Computed values

When trigonal Hf4SSe6Te in P3m1, #156 is calculated with r2SCAN+D3(BJ), the a is 3.759 Å and the c-axis lattice parameter is 25.00 Å.
When cubic BaOsO3 is calculated with HSE06, the density of states within about 0.4 eV of the Fermi energy is 0.158 states/eV per atom, the spin polarization near EF is -98.87 % and the largest local spin magnetic moment μ_spin is 1.152 Bohr magnetons.
When monoclinic Ba4Mg4SiGe3 in Pm, #6 is calculated with r2SCAN, the mean atomic volume is 28.2 A^3/atom.
We ran vdW-DF-C09 on a neutral In vacancy (site 2 of 2) in TlIn4I5 in Immm (30-atom cell, from the pure elements) (remark: doubtful: it includes the strain energy of another functional's geometry) and found that its formation energy is 1.05 eV.
We ran HSE06 on a W_{Ta} center in tetragonal TaVO5 in P4/n, #85 (site fraction 1/4) (remark: doubtful: the k-mesh, or the interpolation on it, may be too coarse) and found that its calculated maximum bandgap in the neighbourhood of the Fermi energy is 2.616 eV, its total spin magnetic moment of the cell is 0.500 Bohr magnetons and its largest local spin magnetic moment μ_spin is 0.121 Bohr magnetons.
We ran LDA on orthorhombic Cd2OSe(100) surface in Cmc21, #36 (t_film = 3.7 Å) (remark: doubtful: it includes the strain energy of another functional's geometry) and found that its E_surf is 0.54 J m⁻².
When Rh6SnPb in Cmmm is calculated with PBEsol (remark: doubtful: it relaxed to a cell whose proportions differ from the given one's by over 8%), the mean atomic volume is 15.2 A^3/atom.
We ran PET-OMat-S (machine-learned potential) on the (110) surface of Ni3Cu in P4/mmm (8.7 Å film) and found that its E_surf is 2.24 J m⁻².
When monoclinic AcLaS4(010) surface in Cm, #8 (t_film = 10.3 Å) is calculated with r2SCAN, the E_surf is 0.60 J m⁻².
When antifluorite K2OsBr6 is calculated with WC, the density of states within about 0.4 eV of the Fermi energy is 0.450 states/eV per atom, the spin polarization near EF is -68.84 % and the largest local spin magnetic moment μ_spin is 1.284 Bohr magnetons.
We ran r2SCAN on monoclinic TaPt2Se3Te3(010) surface in Cm, #8 (t_film = 3.8 Å) and found that its average distance from each atom to its closest neighbor is 2.454 Å, its geometric slab thickness excluding atomic radii is 4.519 Å and its minimum distance between any two atoms is 2.374 Å.
When a Re-for-Sn substitution in orthorhombic dicalcium stannate in Pbam (1 in every 4 substituted) is calculated with HSE06 (remark: doubtful), the calculated maximum bandgap in the neighbourhood of the Fermi energy is 1.962 eV. In experiments on undoped Ca2SnO4 (Pbam), the band gap is 5.05 eV.
We ran PBEsol on monoclinic Nb4Au in C2/m, #12 and found that its Debye temperature derived from elastic moduli is 300.7 K.
We ran GW (G₀W₀@r2SCAN) on foordite (SnNb2O6) and found that its calculated maximum bandgap in the neighbourhood of the Fermi energy is 3.226 eV and its calculated gap between the highest occupied and lowest unoccupied levels is 3.226 eV. As measured, SnNb2O6 (C2/c) has an optical gap of 2.33 eV (roughly, with about 2.45 eV in most powders from a flux, at an unstated temperature, by diffuse reflectance).
We ran AM05 on the (100) surface of Sr2Pt2In in C2/c (14.9 Å film) and found that its density of states within about 0.2 eV of the Fermi energy is 0.498 states/eV per atom.
When CdHgZn3Se5 in Imm2 is calculated with Stillinger-Weber (force field), the Hill shear modulus is 26.11 GPa, the E_VRH is 68.40 GPa, the Poisson's ratio νH in the Hill approximation is 0.310, the longitudinal wave velocity of the polycrystalline aggregate is 3.950 km s⁻¹, the transverse acoustic velocity vT in polycrystalline form is 2.074 km s⁻¹ and the Debye temperature derived from elastic moduli is 237.0 K.
When HfZr2SeSTe4 in Cm is calculated with LDA (remark: doubtful: it includes the strain energy of another functional's geometry), the excess enthalpy over a mechanical mixture of Cm HfZr2Se2Te4 and Cm HfZr2S2Te4 is 1.050 meV per atom.
We ran PBEsol+DMFT on orthorhombic WCr(001) surface in Imma, #74 (t_film = 17.0 Å) and found that its largest long-lived d-shell local moment in the paramagnetic state is 0.363 Bohr magnetons, its largest instantaneous d-shell magnetic moment is 2.018 Bohr magnetons and its quasiparticle mass renormalisation is 1.200.
We ran r2SCAN on Zr substituting for Ta in TaB in Cmcm (1 in 14) and found that its substitution energy E_sub is 0.29 eV.
When a neutral Y_{Au} center (8-fold site) in tetragonal Y5RhAu4 in P4/mmm, #123 (40-site supercell) is calculated with r2SCAN, the average displacement of first-nearest-neighbor atoms away from the defect site is 0.150 Å and the maximum host-atom displacement Δr_max is 0.394 Å.
When a neutral Sb_{Sn} center in tetragonal CaSn2Sb in P4/mmm, #123 (32-atom cell, chemical potentials of the pure elements) is calculated with HSE06 (remark: doubtful: it includes the strain energy of another functional's geometry), the formation energy is -0.05 eV.
When orthorhombic TiIrGe(001) surface in Pnma, #62 (t_film = 3.7 Å) is calculated with PBEsol, the density of states within about 0.2 eV of the Fermi energy is 0.788 states/eV per atom.
We ran N12-SX on orthorhombic Mg2ZnO3(010) surface in Cmmm, #65 (t_film = 12.7 Å) and found that its CBM depth below vacuum is 1.88 eV.
We ran PBEsol on tetragonal CrRh3(100) surface in I4/mmm, #139 (t_film = 7.5 Å) and found that its net magnetic moment μ is 0.36 μB per atom.
When a Pb_{Pt} center in orthorhombic NbPt2 in Immm, #71 (site fraction 1/18) is calculated with PBEsol, the density of states within about 0.4 eV of the Fermi energy is 0.522 states/eV per atom.
We ran SOGGA11 on a B_{C} center in cubic V3Al2C in P4132, #213 (with 25% boron) and found that its density of states within about 0.4 eV of the Fermi energy is 0.542 states/eV per atom.
We ran PET-MAD-S 1.6+D3(BJ) (machine-learned potential) on monoclinic MgAu2F8 in C2/m, #12 (remark: without LO-TO splitting) and found that its maximum zone-center phonon frequency (no LO-TO splitting) is 607 cm^-1.
When an In_{Ga} center (8-fold site) in triclinic SrLaGa2 in P-1, #2 (site fraction 1/16) is calculated with PET-MAD-S 1.6 (machine-learned potential), the substitution energy E_sub is 0.05 eV.
When Co substituting for Ni in Sc2Ni in Fd-3m (1 in 8) is calculated with r2SCAN, the substitution energy E_sub is 0.58 eV.
When an Ir_{Nb} center (6-fold site) in tetragonal Nb3Si2 in P4/mbm, #127 (site fraction 1/18) is calculated with GAM, the density of states within about 0.4 eV of the Fermi energy is 0.561 states/eV per atom.
When tetragonal Mg9In2Sn in P4/mmm, #123 is calculated with GAM, the density of states within about 0.4 eV of the Fermi energy is 0.405 states/eV per atom.
We ran r2SCAN on a neutral v_{Cr} center in monoclinic K2Cr2O7 in C2/c, #15 (44-site supercell) and found that its total spin magnetic moment of the cell is 6 Bohr magnetons and its largest local spin magnetic moment μ_spin is 1.707 Bohr magnetons.